Computed values

zincblende gallium phosphide, bismuth at the phosphorus position, 3.7% Bi
functional: HISS+SOC
calculated widest band gap in the vicinity of the Fermi level: 2.167 eV
calculated gap between the highest occupied and lowest unoccupied levels: 2.167 eV
lab value: GaP (F-43m): band gap 2.3 eV (p-type)

Li8 N2 Te1 (I4_1md, no. 109)
functional: HSEsol
calculated widest band gap in the vicinity of the Fermi level: 3.394 eV
calculated gap between the highest occupied and lowest unoccupied levels: 3.394 eV

ordered Ga0.25Al0.75P0.25As0.75 (P3m1, no. 156), neutral arsenic antisite on the gallium site, 32-atom cell
functional: HISS
calculated widest band gap in the vicinity of the Fermi level: 0.627 eV
calculated gap between the highest occupied and lowest unoccupied levels: 0.627 eV

SO3 (P21/c), Pd substituting for S, 1 in 8
functional: HSE06
calculated widest band gap in the vicinity of the Fermi level: 2.657 eV
calculated gap between the highest occupied and lowest unoccupied levels: 1.888 eV

BiTaO4 (bismuth tantalate) (P-1, no. 2), rhodium at the tantalum position (site 1 of 2), 1 in 4
functional: DD-PBE0
remark: doubtful: the moment doesn't fit the electron count, so bands are partly filled on this k-mesh
calculated widest band gap in the vicinity of the Fermi level: 1.430 eV
calculated gap between the highest occupied and lowest unoccupied levels: 0.000 eV
total spin magnetic moment of the cell: 1.5 μ_B
largest on-site spin moment: 0.604 μ_B
lab value: undoped BiTaO4 (P-1): band gap 3.06 eV (powder, UV-vis diffuse reflectance)

MgHgSn2P4 (I-4)
functional: TM
calculated widest band gap in the vicinity of the Fermi level: 0.792 eV
calculated gap between the highest occupied and lowest unoccupied levels: 0.792 eV

Cl6 Fr2 Pt1 (Fm-3m, no. 225)
functional: HSE03
calculated widest band gap in the vicinity of the Fermi level: 3.212 eV
calculated gap between the highest occupied and lowest unoccupied levels: 3.212 eV

N12 O1 P6 Zn4 (I-43m, no. 217)
functional: HSE06
calculated widest band gap in the vicinity of the Fermi level: 4.604 eV
calculated gap between the highest occupied and lowest unoccupied levels: 4.604 eV

Mg1 O3 Zn2 (P2_1/m, no. 11), lithium at the magnesium position, 1 in 4
functional: PBEsol
remark: doubtful: the moment doesn't fit the electron count, so bands are partly filled on this k-mesh
calculated widest band gap in the vicinity of the Fermi level: 1.986 eV
calculated gap between the highest occupied and lowest unoccupied levels: 0.000 eV
lab value: Mg1 O3 Zn2 (alloy, P63mc): band gap 3.99 eV (film, optical transmission)

layered LiRhO2, sodium at the lithium position, 1 in 13
functional: GW (G0W0 from r2SCAN)
calculated widest band gap in the vicinity of the Fermi level: 2.981 eV
calculated gap between the highest occupied and lowest unoccupied levels: 2.981 eV

Cd1 Pb1 S4 Sn2 (Pm, no. 6), neutral sulfur vacancy defect (next to 4 Pb and 2 Sn), 32-atom cell
functional: HSE06
remark: doubtful
calculated widest band gap in the vicinity of the Fermi level: 0.222 eV

Cr1 F6 Li2 (P4_2/mnm, no. 136)
functional: HSE06
remark: doubtful
calculated widest band gap in the vicinity of the Fermi level: 3.030 eV

wolframite indium tantalate
functional: HSE06
calculated widest band gap in the vicinity of the Fermi level: 5.295 eV
calculated gap between the highest occupied and lowest unoccupied levels: 5.295 eV

Al5 As7 Ga2 (R3m, no. 160), neutral arsenic vacancy defect (site 2 of 7), 42-atom cell
functional: HSE06
calculated widest band gap in the vicinity of the Fermi level: 0.737 eV
calculated gap between the highest occupied and lowest unoccupied levels: 0.000 eV

chalcostibite copper antimony disulfide, gold at the copper position, 1 in 8
functional: DD-RSH-CAM
calculated widest band gap in the vicinity of the Fermi level: 1.674 eV
calculated gap between the highest occupied and lowest unoccupied levels: 1.674 eV
lab value: undoped CuSbS2 (Pnma): band gap 1.4 eV (powder, diffuse reflectance)

ordered Cd0.125Zn0.875S0.875Se0.125 (Pm, no. 6), neutral sulfur vacancy defect (site 4 of 7), 32-atom cell
functional: DD-RSH-CAM
calculated widest band gap in the vicinity of the Fermi level: 2.697 eV
calculated gap between the highest occupied and lowest unoccupied levels: 2.697 eV